First-principles data

crystal & symmetry & case & method & computed energy gap [eV] & lab value \\
\hline
In2Ga4SeS5 & Cm, #8 & - & PBE0@PBE & 2.53 & - \\
In4GaAs2Sb3 & R3m & (11-20) surface, 9.0 Å film & PBE & 0.66 & - \\
4H-tin(IV) sulfide & - & 2D sheet, 2 ML & r²SCAN+rVV10 & 1.73 & bulk SnS2 (4-layer polytype, P63mc): band gap = 2.22 eV (optical absorption) \\
rock-salt lithium fluoride & - & - & HSE06@PBE & 11.44 & band gap = 13.7 eV (rock salt, mostly low-temperature values) \\
Pd2InSb & - & (100) film, about 8 Å thick (on the ordered crystal's own axes), with Au for the outermost In & PBE & 0.00 & - \\
Sn3S2Se4 & - & 2D sheet & HSE06 & 1.68 & - \\
Pb2P2S7 (001) surface & C2, #5 & 14.6 Å thick film & PBEsol & 1.72 & - \\
cotunnite-type strontium hydride (001) surface & - & 10.8 Å thick film & optB88-vdW & 3.14 & - \\
gallium antimonide (GaSb) & - & (110) slab, ca. 9 Å thick, outermost antimony exchanged for phosphorus & PBEsol & 0.35 & - \\
TaW & - & (100) film, about 10 Å thick, with Nb for the outermost Ta & RPBE & 0.00 & - \\
ordered W0.5Mo0.5O3 & Pm, #6 & 2D sheet, 2 ML & rVV10 & 0.78 & - \\
Ti2Nb2CN3 & I4/mmm & - & MS2 & 0.00 & - \\
Ca3As2O8 & R-3m, #166 & - & HSE06@PBE & 6.04 & - \\
α-quartz silicon dioxide (0001) surface & P3_221, #154 & 11.0 Å thick film & HSE06@PBE & 5.54 & bulk SiO2 (quartz, P3121): band gap = 9.0 eV (approximate) \\
Ge3SSeTe (010) surface & Cm, #8 & 4.0 Å thick film & HSE06@PBE & 1.43 & - \\
MgZnO2 & P3m1 & - & PBE0@PBE & 4.34 & MgZnO2 (alloy, P63mc): band gap = 4.5 eV (film) \\